{"formula": "AgIn", "sg": "P4/mmm", "case": "+0.5% biaxial strain in the (100) plane", "xc": "DFT (PBEsol)", "volume [Å^3/atom]": 19.8}
{"formula": "AgCuN", "sg": "No. 187", "xc": "PET-OMAD-S (machine-learned potential)", "volume [Å^3/atom]": 13.2}
{"formula": "ScTaO₄", "sg": "No. 36", "case": "P = 10 GPa", "xc": "DFT (r2SCAN)", "volume [Å^3/atom]": 11.8}
{"formula": "CdO", "sg": "No. 136", "xc": "BLYP", "volume [Å^3/atom]": 18.1, "experiment": "CdO (Fm-3m): volume 12.95 Å³/atom (diffraction)"}
{"formula": "NiS", "sg": "No. 129", "xc": "PBE+D3(BJ)", "volume [Å^3/atom]": 15.6, "experiment": "NiS (R3m): volume 14.02 Å³/atom (diffraction)"}
{"formula": "HfNbN₂", "sg": "No. 187", "xc": "DFT (PBE)", "volume [Å^3/atom]": 11.5}
{"formula": "SrMgDySbO6", "sg": "F-43m", "xc": "DFT (PBE)", "volume [Å^3/atom]": 14.4}
{"formula": "Cu2O", "sg": "Pn-3m", "xc": "revPBE", "volume [Å^3/atom]": 13.7, "experiment": "volume 12.96 Å³/atom (diffraction)"}